First-principles data

orthorhombic CaMg40Zn7N32 in Imm2 by r2SCANh -> net magnetic moment 0.0 μB/atom
stannite CuZn2GaSe4 by HSE -> calculated least direct gap 1.85 eV
(100)-oriented orthorhombic BiInSe surface in Pnma, atoms: as cut by r2SCAN+rVV10 -> semilocal ionisation energy 5.02 eV, semilocal electron affinity 4.18 eV
hexagonal Zn2InGaO5 in P63/mmc, carriers: holes by HSE (remark: or more) -> hole mass in HSE06, in the heaviest direction 50 mₑ
orthorhombic La4PdSi3 in Pmm2, neutral Pd vacancy, Pd-rich by r²SCAN -> formation energy 2.0 eV
tetragonal Zr2Cu2In in P42/mnm by r²SCAN (remark: the magnetic order is undecided) -> largest atomic moment 0.22 μB, magnetisation 0.11 T, size of the spin polarisation at Fermi level 11 %, lead of parallel spins over the best other order 3 meV per magnetic atom
orthorhombic BaCu2Te2 in Pnma by an optimally tuned hybrid (PBE-based, with a spin-orbit correction) -> calculated excess of the least direct gap over the band gap, by the optimally tuned hybrid 0.00 eV
BaAg2Al3 in P6/mmm, (10-10) surface by r²SCAN -> surface energy 0.8 J/m2
K2ZrO3 in Pnma by HSE -> net magnetic moment 0.0 μB/atom
monoclinic KYSiS4 in P21, gap: HSE06, wavelength: 589, thickness: 500 by an independent-particle absorption spectrum (r2SCAN, shifted to HSE06's gap) -> calculated height of the onset of absorption above the band gap 0.26 eV, refractive index at 589 nm 2.19, birefringence at 589 nm 0.098
tetragonal In2SnSe in I-42d by r2SCAN+rVV10 -> density 5.44 g/cm³, energy above competing phases 54 meV/atom, cohesive energy 3.13 eV/atom
cubic strontium germanate in Pm-3m by r2SCANh -> calculated least direct gap 2.72 eV, density 6.35 g/cm³, energy above competing phases 81 meV/atom; vs observed: smallest direct gap 3.5 eV (cubic perovskite); SrGeO3 (triclinic, P-1): density 4.47 g/cm³ (direct density measurement)
monoclinic Nb6C5 by r²SCAN -> formation energy -0.6 eV/atom
monoclinic NiPdSi2 in P21/m, neutral Si vacancy by r2SCAN with the RPA's correction -> energy of a vacancy of the most electronegative element with the RPA's correction 1.21 eV
LiSi2N3 in Cmc21 by derived from HSE06, and from the study of self-trapping (r2SCAN+rVV10, with the carrier's self-interaction removed), with any spin-orbit correction -> calculated band gap, with any spin-orbit shift, less the depth of the self-trapped hole's level 5.27 eV
monoclinic La15BiMo8O48 in Cm by HSE -> volume 16 Å³/atom
MnGa7Al24N32 in Cm, (011) surface by r²SCAN (remark: may be polar) -> surface energy 2.3 J/m2
ZrMoO5 in C2/c, start: r²SCAN by G0W0 from r2SCAN -> least direct gap by G0W0 from r2SCAN 4.65 eV, excess of the least direct gap over the band gap by G0W0 from r2SCAN 0.08 eV
(100)-oriented cubic dititanium carbide surface by r²SCAN (remark: on (100), O next to Ti, H to C) -> energy of H2O's fragments side by side in r2SCAN -2.09 eV
monoclinic KSi2P3 in C2/c, In incorporated on the Si sublattice by r2SCAN, against HSE06's band edges -> defect's acceptor level, above the valence-band top 0.45 eV, defect's deepest level, from the nearer band edge 0.45 eV
orthorhombic Mg11Zn24SnO36 in Fmm2 by r2SCANh -> calculated band gap 1.4 eV
CdZnGe2As4 in I-4 by r²SCAN -> electronic permittivity by r2SCAN 14.61
(110)-oriented tetragonal ZrPd4Au4 surface in I4/mmm by r²SCAN (remark: on (110), with the saddle 0.19 eV below the gas) -> barrier to splitting gaseous H2S in r2SCAN 0.00 eV
triclinic W3TeO12 in P1 by r²SCAN -> density 7.16 g/cm³, energy above competing phases 15 meV/atom, cohesive energy 5.72 eV/atom